Calculated properties

Formula; Space group; System; Theory; Remark; Result; observed
Fe3Al2Si; P6_3/mmc; (10-10)-oriented surface, 12.4 Å thick layer; r²SCAN+rVV10; doubtful: it includes the strain energy of another functional's geometry; surface energy 2.17 J/m2; -
Hg2SSe; I-42d; (110) surface, 6.4 Å film; HSE; -; ionization energy 5.91 eV; -
FrRbCu2Te2; Cm; -; r²SCAN+rVV10; -; formation energy -0.68 eV/atom; -
PrAsO4; I41/a; -; GGA-PBEsol; -; "lattice constant a 5.121 Å; lattice constant c 11.46 Å; density 6.182 g/cm³; mean distance to the nearest neighbour 1.830 Å"; a = 5.126 Å (X-ray diffraction)
In6ReO12; R-3; Cu_{i}× defect, periodic cell with 38 atoms; r²SCAN+rVV10; -; "net spin moment of the cell 3 μB; largest spin moment on one atom 1.673 μB"; -
fergusonite lutetium niobate; -; (010)-oriented surface, 10.8 Å thick layer; rev-vdW-DF2; -; electron affinity 3.96 eV; -
1T-tantalum(IV) sulfide; -; Hf_{Ta} defect, 1 out of 9; PET-OMAD-S (machine-learned potential); doubtful: it includes the strain energy of another functional's geometry; substitution energy -1.25 eV; -
NbWSi2C4; P3m1; (11-20)-oriented surface, 4.7 Å thick layer; r²SCAN+SOC; -; density of states within about 0.2 eV of the Fermi level 0.201 states/eV per atom; -
MoTe2; -; sheet; LAK; -; ionization energy 4.91 eV; -
CaLa3Fe4O12; Pm; -; DFT-LDA; -; "density of states within about 0.4 eV of the Fermi level 0.463 states/eV per atom; spin polarisation near the Fermi level -42.62 %; largest spin moment on one atom 3.360 μB"; -
CaPdPtAu4; I-4m2; -; r²SCAN+SOC; -; "density of states within about 0.4 eV of the Fermi level 0.403 states/eV per atom; energy of mixing from CaPd2Au4 and CaPt2Au4 in the I4/mmm structure -0.712 meV/atom"; -
NaAgC2; P4/mmm; (110)-oriented surface, 7.9 Å thick layer; HSE; -; calculated smallest direct gap 3.181 eV; -